Calculated properties

When hexagonal AuGaO₂ in P6₃/mmc, no. 194 is calculated with DFT (r2SCAN), the atomic volume is 12.0 Å^3/atom.
We ran DFT-PBEsol on the (21-31) surface of Li2Ag in P6/mmm (remark: perhaps lowered by a distortion) and found that its surface formation energy is 0.72 J/m2.
We ran r2SCAN+U, at 0 K, by one route on rhombohedral LiMnF₃ in R3̄, no. 148 and found that its spontaneous polarization is 0 μC/cm2.
When monoclinic CH₃BO₂N₂ in P2₁, no. 4 is calculated with HSE06+D3, the theoretical band gap is 5.85 eV.
We ran DFT (r2SCAN) on LiAg2SbS4 in I-42m and found that its formation enthalpy is -0.44 eV atom⁻¹.
When TiV2C3 in P-3m1 is calculated with linear response in PBEsol, the electron-phonon mass enhancement parameter λ is 0.69.
Experiment gives VO2 (P21/c) a thermal conductivity of 3.5 W/(m K) (polycrystal, 99% dense, 295 K, laser flash). We ran hybrid DFT (HSE06) on VO₂(M) (temperature: 300) (remark: without scattering by spins) and found that its largest principal value of the lattice thermal conductivity tensor at 300 K (HSE06, phonon BTE) is 6.99 W/m·K, its HSE06-BTE average κ_lat at 300 K with no isotope scattering is 6.13 W/m·K, its κ_L along a at 300 K (HSE06, BTE) is 6.98 W/m·K, its HSE06 phonon thermal conductivity in the b direction at 300 K from Boltzmann transport theory is 5.64 W/m·K and its phonon thermal conductivity along c at 300 K from Boltzmann transport calculations with the HSE06 hybrid functional is 6.06 W/m·K.
When orthorhombic AlSbO₄ in Cmmm, no. 65 (temperature: 300) is calculated with DFT (r2SCAN), the LTC in the direction of easiest heat flow at 300 K from the phonon Boltzmann equation at the r2SCAN level is 58.74 W/m·K, the r2SCAN-BTE orientationally averaged lattice thermal conductivity at 300 K in the isotopically pure limit is 45.42 W/m·K, the Γ_4ph/Γ_total of heat-carrying phonons at 300 K (r2SCAN, BTE) is 2.4 %, the phonon mean-free-path at a normalised accumulated thermal conductivity of 0.5 at 300 K (Peierls–Boltzmann equation, r²SCAN) is 72.7 nm, the κ_ph,a (300 K, r2SCAN BTE) is 47.59 W/m·K and the r2SCAN lattice thermal conductivity κ_L in the b direction at 300 K from the phonon Boltzmann equation is 28.49 W/m·K.